Computed values

When rhombohedral WVCl6 [R-3] is calculated with r2SCAN+U, the formation energy per atom is -1.2 eV per atom.
When tetragonal LiKTe [P4/nmm] is calculated with DFT-r2SCAN, the total magnetic moment per atom is 0.0 μ_B/atom.
We ran DFT-r2SCAN on tetragonal Pt2YLu2 [P42/mnm] and found that its mass density is 12.16 g/cm^3, its ΔE vs. competing phases is 38 meV atom⁻¹, its E_coh is 5.98 eV per atom and its density of states at the Fermi energy is 0.46 per eV per atom.
We ran DFT-r2SCAN on Na8La2O7 [R-3m] and found that its mass density is 3.82 g/cm^3, its ΔE vs. competing phases is 35 meV atom⁻¹ and its E_coh is 4.18 eV per atom.
When β-gallium(II) sulfide [P63/mmc] is calculated with r2SCAN+rVV10, the V/N is 22 Å³ per atom. Experimentally, it has a volume of 21.57 Å³/atom (diffraction).
When cubic NiMgP [P213] is calculated with DFT-r2SCAN, the total magnetic moment per atom is 0.0 μ_B/atom.
When triclinic C5H5NBrCl [P-1] is calculated with r2SCAN+D4, the V/N is 13 Å³ per atom. Experiment gives C5H5NBrCl (P-1) a volume of 13.22 Å³/atom (295 K, diffraction).
When BaCa(CO3)2 [P21/m] is calculated with DFT-r2SCAN, the mass density is 3.70 g/cm^3, the ΔE vs. competing phases is -3 meV atom⁻¹ and the E_coh is 6.08 eV per atom. In the lab, it shows a density of 3.66 g/cm³ (barytocalcite, measured specific gravity, natural mineral).
We ran DFT-r2SCAN on tetragonal BeNi4B [P4/nbm] and found that its mass density is 7.96 g/cm^3, its ΔE vs. competing phases is 33 meV atom⁻¹, its E_coh is 5.05 eV per atom and its density of states at the Fermi energy is 0.59 per eV per atom.
We ran DFT-PBE on rhombohedral manganese dioxide [R-3m] and found that its site magnetic moment (max.) is 2.45 μ_B, its spontaneous magnetization is 0.00 T and its energy gain of the FM state over the most stable alternative spin configuration is -13 meV per magnetic atom. Experimentally, MnO2 (P42/mnm) has an ordered moment of 2.34 μB (for Mn).
We ran r2SCAN+U on orthorhombic RuCoSr2O6 [Cmc21] and found that its V/N is 12 Å³ per atom.
We ran DFT-r2SCAN on orthorhombic CuEr2KSe4 [Cmcm] and found that its V/N is 25 Å³ per atom. As measured, it has a volume of 24.69 Å³/atom (diffraction).
When LuOs2Be3 [P6/mmm] is calculated with DFT-r2SCAN, the G is 61 GPa and the E-modulus is 164 GPa.
We ran DFT-r2SCAN on MnInSn [P4/nmm] and found that its total magnetic moment per atom is 0.0 μ_B/atom.
We ran r2SCAN+U on orthorhombic ordered Sr0.5Ca0.5MnO3 [Pmc21] and found that its total magnetic moment per atom is 0.0 μ_B/atom.
When tetragonal Ni5Fe4Ge3 [P4/mmm] is calculated with DFT-r2SCAN, the mass density is 8.72 g/cm^3, the ΔE vs. competing phases is 39 meV atom⁻¹, the E_coh is 4.61 eV per atom and the density of states at the Fermi energy is 0.62 per eV per atom.
We ran DFT-PBE on hexagonal BaNaSbO3 [P63] and found that its formation energy per atom is -1.9 eV per atom.
When tetragonal potassium tetrachloroborate [I-42m] is calculated with DFT-r2SCAN, the V/N is 27 Å³ per atom.
When hexagonal Pd3Ni3SiAs2 [P-62m] is calculated with DFT-r2SCAN, the total magnetic moment per atom is 0.0 μ_B/atom.
When tetragonal Pt4KSiAs2 [P4/mmm] (spin-unpolarized) is calculated with DFT-r2SCAN, the V/N is 20 Å³ per atom.
We ran r2SCAN+rVV10 on K2ZnTe2 [Ibam] and found that its mass density is 3.81 g/cm^3, its ΔE vs. competing phases is -51 meV atom⁻¹ and its E_coh is 2.74 eV per atom.
We ran DFT-r2SCAN on cubic Ga8CoMo [Pm-3m] and found that its formation energy per atom is -0.1 eV per atom.
When rhombohedral RuCoLa2O6 [R-3] is calculated with r2SCAN+U, the total magnetic moment per atom is 0.1 μ_B/atom.
When Ba3CaAu2Bi2 [Pn-3m] (no spin) is calculated with r2SCAN+rVV10, the V/N is 34 Å³ per atom.
We ran r2SCAN+rVV10 on triclinic Pt5Sr2O12 [P-1] and found that its calculated band gap is 1.5 eV.
We ran DFT-r2SCAN on orthorhombic BiPdBa [Pnma] and found that its formation energy per atom is -0.8 eV per atom.
When cubic Al3Th [Pm-3m] is calculated with DFT-r2SCAN, the V/N is 22 Å³ per atom.
When orthorhombic CsSiBO4 [Pnma] is calculated with r2SCAN0, the V/N is 13 Å³ per atom.
When orthorhombic ordered K1.25Na0.75PtAs2 [Amm2] is calculated with r2SCAN+rVV10, the formation energy per atom is -0.5 eV per atom.
We ran r2SCAN+rVV10 on monoclinic TaI3Br [C2/m] and found that its mass density is 6.22 g/cm^3, its ΔE vs. competing phases is 41 meV atom⁻¹ and its E_coh is 3.47 eV per atom.
We ran DFT-r2SCAN on tetragonal BiNi2Hf5 [I4/mcm] and found that its V/N is 20 Å³ per atom.
We ran DFT-r2SCAN on BaAcMgTaO6 [I-4] and found that its mass density is 8.25 g/cm^3, its ΔE vs. competing phases is -19 meV atom⁻¹ and its E_coh is 6.62 eV per atom.